Compound & Space group & System & Method & Result & observed \\
\hline
Sr$_3$Bi$_2$O$_8$ & R$\bar{3}$m, #166 & - & GW (G0W0@PBE) & computed minimum vertical band gap 3.066 eV & - \\
CdGeO3 perovskite & Pnma & - & HSE06 & computed minimum vertical band gap 2.895 eV & - \\
SnZn$_5$Te$_6$ & P3m1, #156 & - & HSE06@PBE & computed minimum vertical band gap 1.499 eV & - \\
Ga4AlAs5 & I-4 & +1.5% biaxial strain in the (001) plane & SCAN & computed minimum vertical band gap 0.893 eV & Al0.2Ga0.8As (alloy, F-43m): band gap 1.7 eV (film, host layers of quantum well solar cell) \\
Na$_2$CdZnF$_6$ & Fm$\bar{3}$m, #225 & - & HSE06 & computed minimum vertical band gap 4.889 eV & - \\
Cu$_2$ZnSnSe$_2$Te$_2$ & C2, #5 & - & HSE06 & computed minimum vertical band gap 0.579 eV & - \\
X2-Y$_2$SiO$_5$ & - & +1% biaxial strain parallel to (010) & HSE06 & computed minimum vertical band gap 6.458 eV & unstrained Y2SiO5 (C2/c): optical gap 6.69 eV (8 K) \\
AsGaO3 & P4mm & - & HSE06+D3 & computed minimum vertical band gap 3.345 eV; directionally averaged hole effective mass (harmonic mean) 0.904 mₑ & - \\
BaTiSe$_3$ & P3m1, #156 & constrained to the BaTiS$_3$ lattice & r2SCAN & computed minimum vertical band gap 0.753 eV & unstrained BaTiSe3 (P31c): band gap 0.2 eV (lowest absorption edge in polarised infrared transmission) \\
Pb2Li2STeF2 & P4mm & - & B3LYP & computed minimum vertical band gap 2.482 eV; median energy of optical excitations 5.919 eV & - \\
LuBiO$_4$ & P2$_1$/c, #14 & - & r2SCAN-L & computed minimum vertical band gap 1.184 eV & - \\
SiCl$_3$ & R$\bar{3}$, #148 & - & HSE06+D3 & computed minimum vertical band gap 6.584 eV; Hill-averaged shear modulus G$_H$ 2.33 GPa; Young's modulus (Voigt–Reuss–Hill average) 5.98 GPa; C$_{11}$ 9.40 GPa; C$_{12}$ 2.68 GPa; C$_{13}$ 1.36 GPa & - \\
RbBrF$_6$ & R$\bar{3}$m, #166 & constrained to the CsBrF$_6$ lattice & PBEsol & computed minimum vertical band gap 3.962 eV & - \\
InAl3P3Sb & Pmm2 & +1% uniaxial strain along [001] & LDA & computed minimum vertical band gap 0.839 eV & - \\
monoclinic benzene (C$_6$H$_6$) & - & +3% biaxial strain parallel to (001) & SCC-DFTB+LJ (tight binding) & computed minimum vertical band gap 5.317 eV & - \\
MgPbSSe & R3m & - & HSE06@PBE & computed minimum vertical band gap 1.684 eV & - \\
Rb$_2$AsSnH & P2$_1$/m, #11 & - & GW (G0W0@r2SCAN) & computed minimum vertical band gap 1.504 eV & - \\
NaYSSe & R3m, #160 & - & MGGAC & computed minimum vertical band gap 3.660 eV & - \\
GaBN$_2$ & P$\bar{4}$m2, #115 & - & SCAN & computed minimum vertical band gap 4.015 eV & - \\
C$_3$H$_3$N$_7$O$_3$ & P$\bar{1}$, #2 & -1.6% biaxial strain parallel to (100) & HSE06+D3 & computed minimum vertical band gap 4.417 eV; directionally averaged hole effective mass (harmonic mean) 3.912 mₑ; strain energy E$_s$ 0.967 meV atom⁻¹; average in-plane normal stress (+ tensile, − compressive) -0.466 GPa & - \\
C8H26B2N4 & P-1 & - & HSE06+D3 & computed minimum vertical band gap 5.509 eV & - \\
Ca$_3$MgGe$_4$O$_{12}$ & Pm, #6 & - & B1WC & computed minimum vertical band gap 4.053 eV & - \\
Ba$_4$CuAuBi$_2$ & P4/mmm, #123 & - & HSE12s & computed minimum vertical band gap 0.845 eV; directionally averaged hole effective mass (harmonic mean) 0.143 mₑ & - \\
Sb$_2$Se$_2$Te & R$\bar{3}$m, #166 & external pressure of 2 GPa & TPSSh & computed minimum vertical band gap 0.637 eV & - \\
C16H24Cl2N2O4 & P-1 & +2% biaxial strain in the (001) plane, other dimensions held & r2SCAN+D3(BJ)-ATM & computed minimum vertical band gap 1.839 eV & - \\
C$_3$H$_5$N$_9$ & P$\bar{1}$, #2 & - & PBE0 & computed minimum vertical band gap 5.549 eV & - \\
C10H8N2S2 & P21/c & at 1 GPa & r2SCAN+D3(BJ) & computed minimum vertical band gap 3.098 eV & - \\
Xe & P63/mmc & - & DD-PBE0 & computed minimum vertical band gap 10.12 eV & Xe (Fm-3m): band gap 9.3 eV (exciton series limit in absorption and reflection) \\
Sc2Ga4AlInO12 & C2 & -2% uniaxial strain along [100] & GLLB-SC & computed minimum vertical band gap 5.280 eV & - \\
AgGaS$_2$ & P3m1, #156 & uniaxially strained by +3% along [11$\bar{2}$0] & SCAN+rVV10 & computed minimum vertical band gap 1.229 eV & unstrained AgGaS2 (I-42d): band gap 2.62 eV (298 K) \\
In$_4$AsPSb$_2$ & I$\bar{4}$, #82 & under +2.25% shear between [001] and [110] & HSE12s & computed minimum vertical band gap 0.482 eV & - \\
Ga$_2$AlB$_2$P$_5$ & R3m, #160 & +2% strain along the [0001] axis, no transverse cell relaxation & r2SCAN & computed minimum vertical band gap 1.116 eV & - \\